DFT results

Compound & Space group & Case & experiment & Theory & Result \\
\hline
ThNCl & No. 129 & - & band gap = 3.79 eV (UV-vis diffuse reflectance) & HSE06 & calculated bandgap 3.54 eV \\
wolframite-type MnMoO4 & - & - & - & r²SCAN+U, under hydrostatic pressure & bulk modulus B under hydrostatic conditions 127 GPa \\
BeHCl & No. 36 & - & - & r²SCAN+rVV10 & ΔH_f -0.90 eV atom⁻¹ \\
Y6Co2In & No. 71 & - & - & r²SCAN & G 30 GPa; tensile modulus 77 GPa \\
MgZn2Se3 & No. 36 & temperature: 300 & MgZn2Se3 (alloy, P63mc): thermal conductivity = 2.287 W/(m K) (295 K, photopyroelectric calorimetry) & r²SCAN+rVV10 & maximum directional lattice thermal conductivity at 300 K from the Boltzmann transport equation with r2SCAN 12.98 W m-1 K-1; directionally averaged lattice thermal conductivity κ_l at 300 K for a monoisotopic composition (Peierls–Boltzmann equation, r2SCAN) 12.26 W m-1 K-1; four-phonon contribution to the total scattering rate of heat-carrying phonons at 300 K (BTE, r2SCAN) 15.7 %; MFP below which phonons contribute 50% of κ_lat at 300 K (r²SCAN, BTE) 163.8 nm; lattice thermal conductivity along the a axis at 300 K from the Boltzmann transport equation with r2SCAN 10.89 W m-1 K-1; phonon thermal conductivity along b at 300 K from r²SCAN Boltzmann transport calculations 11.53 W m-1 K-1 \\
Sr4Cd3Tl & I4/mmm & - & - & r²SCAN & ΔH_f -0.39 eV atom⁻¹ \\
CuWO3F2 & No. 11 & - & - & r²SCAN+U & G 48 GPa; tensile modulus 120 GPa \\
Sc3Cu4Ge4 & No. 71 & - & - & r²SCAN & Drude plasma frequency calculated with r2SCAN 3.15 eV; 300 K resistivity of 8-nm-wide square nanowires calculated with the r²SCAN functional 35.0 uOhm cm; phonon-limited resistivity at 77 K from the Ziman formula (r2SCAN) 2.89 uOhm cm; electron transport lifetime τ_tr at 300 K (Drude model, r2SCAN) 25.0 fs; phonon-limited temperature coefficient of resistivity α (r2SCAN, 300 K) 0.367 % per K; resistivity anisotropy ρ_max/ρ_min (r2SCAN) 2.55 \\
ThNiAg & No. 63 & - & - & r²SCAN & bulk modulus K 100 GPa \\
Sr3Cu4Zn4 & No. 71 & - & - & r²SCAN & D_calc 5.51 g/cm³; energy relative to competing phases 44 meV per atom; atomisation energy per atom 2.58 eV atom⁻¹; density of states at the Fermi level 0.52 per eV per atom \\
CdInAsS & No. 160 & - & - & AMSET without the carriers' screening of phonons (r²SCAN's bands fitted to HSE06's, with spin-orbit coupling) & μ_h (AMSET, 600 K) 50 cm² V⁻¹ s⁻¹; peak thermoelectric power factor (PF) for holes calculated with AMSET at 600 K 10.3 μW/(cm K²); AMSET thermopower at 600 K for 10¹⁹ cm⁻³ hole doping 296 μV/K; dimensionless figure of merit at 600 K, optimized over hole concentration, for an assumed phonon thermal conductivity 0.33; second-best-axis μ_p at 600 K computed with AMSET 73 cm² V⁻¹ s⁻¹; hole POP scattering rate at 600 K (undoped crystal) 80.2 per ps \\
Mn2Pd5Sn(120) slab & No. 55 & - & - & r²SCAN+rVV10 & surface energy σ 1.89 J m⁻² \\
BaAu2SiS4 & No. 23 & - & - & HSE06 & calculated bandgap 1.92 eV \\
La4Te3 & Cmmm & - & - & r²SCAN & ΔH_f -1.47 eV atom⁻¹ \\
Sr3SiO & No. 62 & - & optical gap = 0.84 eV (from a Tauc plot for a direct gap, at room temperature, by diffuse reflectance, on a pressed powder) & PBE0 & calculated bandgap 1.33 eV \\
WC-type HfS & - & - & - & r²SCAN+rVV10 & ΔH_f -1.74 eV atom⁻¹ \\